Simulation summary

Task: estimate the r²SCAN result for Na2HgMnCl6 (space group R3, No. 146) (spin-polarized, FM).
Answer: maximum local spin moment 4.512 μ_B

Task: estimate the DD-PBE0 result for C2H16B9N (space group P2_1, No. 4).
Answer: computed direct band gap 5.775 eV

Q: What does HSE06 give for MgHgZnSe3 (space group P63mc) (at 6 GPa)?
A: The me* is 0.12 m0.

Q: What does r2SCANh give for Al4SiC4 (space group P63mc) (-2% uniaxial strain along [0001])?
A: The computed direct band gap is 2.712 eV.
Experiment gives unstrained Al4SiC4 (hexagonal wurtzite-type Al4SiC4, P63mc) a smallest direct gap of 3.2 eV (phase modulated spectroscopic ellipsometry).